DFT results

TiAgF$_{6}$ (titanium silver fluoride) (P$\bar{1}$, No. 2) | r2SCAN (remark: doubtful) | b-axis lattice constant: 5.132 Å [experiment: a = 5.16, b = 5.161, c = 5.675 Å (powder, on the paper's own axes)]
YScSi (yttrium scandium silicide) (I4/mmm, No. 139) | PET-OMat-S (machine-learned potential) | c$_{44}$: 43.67 GPa | polycrystalline Poisson's ratio ν (Hill average): 0.229 | longitudinal acoustic velocity (polycrystalline average): 5.775 km/s | transverse acoustic velocity v$_{T}$ in polycrystalline form: 3.426 km/s | Debye characteristic temperature from elastic data: 398.3 K
In$_{2}$ScAl$_{2}$N$_{5}$ (indium scandium aluminum nitride) (I$\bar{4}$m2, No. 119) | r2SCAN+rVV10 | directionally averaged hole effective mass (harmonic mean): 0.883 m₀
SrTeWO$_{6}$ (P3, No. 143), same cell size and shape as BaTeWO$_{6}$ | r2SCAN (remark: doubtful: two programs disagree under PBEsol) | avg. NN distance r$_{NN}$: 1.930 Å
Zr$_{2}$Ta$_{2}$CN$_{3}$ (Imm2, No. 44) | HSE06 | average DOS within approximately ±0.2 eV of the Fermi level: 0.318 states/eV per atom
C$_{2}$Si$_{3}$ (Imma, No. 74), at 1.5 GPa | PET-MAD-S 1.6 (machine-learned potential) | cell volume per atom: 11.9 Å³/atom
Nb$_{3}$Si$_{2}$ (niobium silicide) (P4/mbm, No. 127) | r2SCAN | cell volume per atom: 15.9 Å³/atom
lithium thiogallate (LiGaS$_{2}$) (I$\bar{4}$2d, No. 122) | LDA | c$_{33}$: 69.78 GPa | c$_{44}$: 34.36 GPa | polycrystalline Poisson's ratio ν (Hill average): 0.307 | longitudinal acoustic velocity (polycrystalline average): 5.118 km/s | transverse acoustic velocity v$_{T}$ in polycrystalline form: 2.701 km/s | Debye characteristic temperature from elastic data: 335.5 K
Hf$_{3}$WCo$_{2}$Ge$_{3}$ (hafnium tungsten cobalt germanide) (Amm2, No. 38) | rSCAN | calculated energy band gap: 0.00 eV
C$_{17}$H$_{15}$NO$_{4}$ (P1, No. 1), +1% (001) biaxial strain | r2SCAN+D3(BJ) | cell volume per atom: 9.3 Å³/atom [experiment: unstrained C17H15NO4 (P1): volume = 10.02 Å³/atom (293 K, diffraction)]
Ga$_{5}$NPAs$_{3}$ (Cm, No. 8) | HSE06 | cell volume per atom: 19.6 Å³/atom
Mn2B2Si (Cmmm) | RPA@PBEsol (remark: doubtful: it includes the strain energy of another functional's geometry) | E$_{form}$: -0.27 eV per atom
Sr$_{2}$CaNAs (P4/mmm, No. 123) | PET-OMat-S (machine-learned potential) | bulk elastic modulus: 52 GPa
intermetallic Ta$_{2}$Ru$_{4}$NiRh (P4/mmm, No. 123) | TM | average DOS within approximately ±0.2 eV of the Fermi level: 0.933 states/eV per atom
C$_{14}$H$_{14}$Cl$_{2}$N$_{2}$O$_{4}$Pt (C2/c, No. 15), at 3 GPa | r2SCAN+D3(BJ) (remark: doubtful) | directionally averaged hole effective mass (harmonic mean): 7.374 m₀
Li$_{2}$Au$_{2}$SeS (C2/m, No. 12), -0.5% (010) biaxial strain | HSE06 | density ρ: 6.028 g/cm^3 | avg. NN distance r$_{NN}$: 2.403 Å | shortest Li–X distance (X in the first shell): 2.445 Å | out-of-plane strain ε$_{⊥}$ for the (010) orientation: 0.498 %